{"compound": "triclinic CsSiS3", "space_group": "P-1, triclinic", "system": "+0.75% axial strain in the [100] direction", "method": "hybrid DFT (HSE06)", "calculated smallest direct gap [eV]": 3.541}
{"compound": "rhombohedral Mg2HgZn2Se5", "space_group": "R3m, rhombohedral", "method": "hybrid DFT (HSE06)", "calculated smallest direct gap [eV]": 1.550}
{"compound": "monoclinic Mg2CdZnTe4", "space_group": "Cm, monoclinic", "system": "+0.75% axial strain in the [010] direction", "method": "DD-RSH-CAM", "calculated smallest direct gap [eV]": 2.722}
{"compound": "orthorhombic InGaAsP", "space_group": "I212121, orthorhombic", "method": "DFT (r2SCAN)", "calculated smallest direct gap [eV]": 0.985}
{"compound": "orthorhombic SrO2 (strontium peroxide)", "space_group": "Cmcm, orthorhombic", "system": "+2.25% axial strain in the [001] direction", "method": "hybrid DFT (HSE06)", "calculated smallest direct gap [eV]": 4.813}
{"compound": "ZrSn2S4Se2", "space_group": "Cm", "system": "+0.75% biaxial strain in the (010) plane", "method": "HSE06+D3(BJ)", "calculated smallest direct gap [eV]": 1.627, "energy relative to the unstrained cell [meV/atom]": 0.684, "mean in-plane stress, positive in tension [GPa]": 0.609}
{"compound": "C3IN", "space_group": "P21/m", "method": "DFT (LDA)", "calculated smallest direct gap [eV]": 2.748}
{"compound": "tetragonal In2Ga2BAs5", "space_group": "I-4m2, tetragonal", "system": "uniaxially strained by +4.5% along [110], zero transverse strain", "method": "hybrid DFT (HSE06)", "calculated smallest direct gap [eV]": 0.270}
{"compound": "cubic RbNa2As", "space_group": "Fm-3m, cubic", "method": "revPBE0", "calculated smallest direct gap [eV]": 1.703}
{"compound": "VNO", "space_group": "P21/c", "method": "B3PW91", "calculated smallest direct gap [eV]": 2.052}
{"compound": "BeZnSi2Sb3P", "space_group": "P1", "method": "HISS", "calculated smallest direct gap [eV]": 1.532}
{"compound": "4H-germanium", "system": "+1.2% equibiaxial strain in (11-20)", "method": "hybrid DFT (HSE06)", "calculated smallest direct gap [eV]": 0.337}
{"compound": "BaSrMo2O8", "space_group": "Pm", "system": "+1.6% biaxial strain in the (100) plane", "method": "DFT (r2SCAN)", "calculated smallest direct gap [eV]": 4.341, "experiment": "BaSrMo2O8 (alloy, I41/a): band gap 4.71 eV (nanostructure, UV-visible absorption)"}
{"compound": "cubic Ba2LaSbO6", "space_group": "Fm-3m, cubic", "system": "with the lattice vectors of Ba2HoSbO6", "method": "DFT (r2SCAN)", "calculated smallest direct gap [eV]": 5.093}
{"compound": "Na2YBiSe4", "space_group": "P2/m", "system": "on the lattice of Na2AcBiSe4", "method": "DFT (LDA)", "calculated smallest direct gap [eV]": 1.407}
{"compound": "Cd5HgZn2Se8", "space_group": "P3m1", "method": "DD-PBE0", "calculated smallest direct gap [eV]": 1.071}
{"compound": "triclinic AgZn3InS5", "space_group": "P1, triclinic", "system": "P = 2 GPa", "method": "DSH", "calculated smallest direct gap [eV]": 3.068}
{"compound": "HfTiSi2O8", "space_group": "C222", "system": "-2.25% uniaxial strain along [010]", "method": "DD-PBE0", "calculated smallest direct gap [eV]": 4.778}
{"compound": "clausthalite (lead selenide)", "system": "sheared by +4.5% between the [110] and [001] axes", "method": "r²SCAN+rVV10", "calculated smallest direct gap [eV]": 0.534, "experiment": "unstrained PbSe (rocksalt, Fm-3m): smallest direct gap 0.29 eV (300 K, direct)"}
{"compound": "ZnIn2SiN4", "space_group": "I-42m", "method": "WC", "calculated smallest direct gap [eV]": 1.126}
{"compound": "monoclinic K2PbHfTe4", "space_group": "P2/m, monoclinic", "system": "P = 1 GPa", "method": "hybrid DFT (HSE06)", "calculated smallest direct gap [eV]": 0.939}
{"compound": "trigonal CsRbLiInH6", "space_group": "P3m1, trigonal", "system": "(0001) plane strained biaxially by +1.6%, remaining dimensions unchanged", "method": "HISS+SOC", "calculated smallest direct gap [eV]": 3.005}
{"compound": "tetragonal Li2CdSiSe4", "space_group": "I-42m, tetragonal", "method": "hybrid DFT (HSE06)", "calculated smallest direct gap [eV]": 2.961, "hole mass (harmonic mean over directions) [m_e]": 1.208}
{"compound": "orthorhombic Ga2Se3 (gallium(III) selenide)", "space_group": "Pnma, orthorhombic", "method": "PBE0", "calculated smallest direct gap [eV]": 2.788, "experiment": "Ga2Se3 (α, sphalerite, F-43m): smallest direct gap 2.1 eV"}